Simulation summary

Compound & Space group & System & expt. & Method & Volume [Å³ per atom] \\
\hline
Sc2Ni2Zn & Immm & pressurized to 2 GPa & - & SevenNet-0 (machine-learned potential) & 16 \\
C20H14N2S6 & P21/c & at 3 GPa & C20H14N2S6 (P21/c) at ambient pressure: volume 12.11 Å³/atom (271 K, diffraction) & HSE06+D3(BJ) & 10 \\
Ir2ZnGa & Fm-3m & - & - & DFT (LDA) & 13 \\
neon (Ne) & P63/mmc & pressurized to 1.5 GPa & - & r2SCAN+D3(BJ) & 14 \\
Ge9Si & I-4 & - & - & DFT-PBEsol & 23 \\
Rh6Pt & C2/m & - & - & DFT-HSE06 & 14 \\
PdPtSi2 & P4mm & - & - & DFT-r2SCAN & 14 \\
NaCa3Ta4N8 & R-3m & - & - & DFT-PBEsol & 12 \\
silicon dioxide (SiO2) & P6222 & +1.2% strain applied along the [0001] axis & unstrained SiO2 (P6222): volume 13.23 Å³/atom (diffraction) & non-SCC DFTB (tight binding) & 13 \\
In3Ga2P4As & I-4m2 & at 1.5 GPa & - & DFT-PBEsol & 23 \\
ScCr4C4 & I4/m & +0.5% strain applied along the [110] axis & - & DFT-r2SCAN & 10 \\
Cu2STe & R3m & - & - & MACE-MPA-0 (machine-learned potential) & 21 \\